DFT results

PBEsol run on niobium diarsenide (NbAs2) in C2/m finished: lattice constant a = 9.334 Å, lattice constant b = 3.364 Å, lattice constant c = 7.772 Å, density = 7.583 g/cm³, mean distance to the nearest neighbour = 2.597 Å, β of the conventional cell = 119.4 °; vs lab value: a = 9.354, b = 3.381, c = 7.799 Å (on the paper's own axes), density 7.41 g/cm³ (monoclinic)
LDA run on Sn2AgIrHf2 in R3m, +1.6% uniaxial strain along [1-100] finished: computed smallest direct gap = 1.207 eV
PBE run on Hf2Ti3Mo3N8 in Pm, at 15 GPa finished: lattice constant a = 5.998 Å, lattice constant b = 3.008 Å, lattice constant c = 8.833 Å, density = 9.382 g/cm³, mean distance to the nearest neighbour = 2.082 Å, shortest distance from N to its first shell of neighbours = 2.037 Å
PET-OMat-S (machine-learned potential) run on ordered AlP0.75As0.25 in Amm2 (remark: without LO-TO splitting) finished: top optical phonon = 418 cm-1
GFN1-xTB (tight binding) run on CdPb3SeTe3 in Amm2 (remark: without LO-TO splitting) finished: top optical phonon = 163 cm-1
LDA run on TiWSi4 in F222 finished: energy of formation = -0.53 eV/atom
PBE run on Ca3BAsO3 in P63/mmc (remark: without LO-TO splitting) finished: top optical phonon = 1255 cm-1
AM05 run on Al2LuScO6 in I-42m finished: computed band gap = 3.08 eV
AM05 run on hexagonal close-packed nickel, at 4.5 GPa finished: volume = 10.2 Å³/atom; vs lab value: Ni (Fm-3m) at ambient pressure: volume 10.94 Å³/atom (293 K, diffraction)
PBE run on FeLuC2 in Amm2 finished: net moment = 0.26 μB/atom
PBEsol run on Rb4PtPd in R-3m finished: hole mass (harmonic mean over directions) = 1.710 m_e, shear modulus (Hill average) = 5.97 GPa, Young's modulus (Hill average) = 15.53 GPa, elastic constant C11 = 20.60 GPa, elastic constant C12 = 8.56 GPa
SevenNet-l3i5+D3(BJ) (machine-learned potential) run on AlGa6N3As4 in R3m, +1% biaxial strain in the (0001) plane finished: energy relative to the unstrained cell = 1.523 meV/atom, mean in-plane stress, positive in tension = 1.383 GPa
PBEsol run on AgCuCs6O2 in P-6m2, -0.5% biaxial strain in the (0001) plane finished: mean electron mass = 0.54 m_e
LDA run on Ga5P2Bi3 in Imm2, -1.5% biaxial strain in the (100) plane (remark: doubtful: the k-mesh, or the interpolation on it, may be too coarse) finished: density of states within about 0.2 eV of the Fermi level = 0.074 states/eV per atom
vdW-DF-C09 run on VWMoS6, sheet finished: work function = 5.83 eV
r²SCAN run on ordered SnTi0.5Zr0.5O3 in P4/mmm finished: volume = 13.1 Å³/atom